Calculated properties

- MoSTe, isolated sheet, -2% uniaxial strain along a shortest lattice vector: r2SCAN theoretical direct gap Eg,dir 1.550 eV
- Bi4O4TeSe (Cmmm, no. 65): PBE (remark: doubtful: the gap is so narrow that the bands may be crossed or inverted) theoretical direct gap Eg,dir 0.992 eV
- B20 RuGe, at 2 GPa: HSE06@PBE (remark: doubtful: the step to a band edge, which was taken from another method's bands, may not hold here) theoretical direct gap Eg,dir 0.350 eV; vs measured: RuGe (B20 cubic, P213) at ambient pressure: band gap = 0.15 eV (ceramic, electrical resistivity)
- Ga7P4Sb3 (Cm, no. 8), +1.5% biaxial strain in the (001) plane, other dimensions held: TASK theoretical direct gap Eg,dir 0.875 eV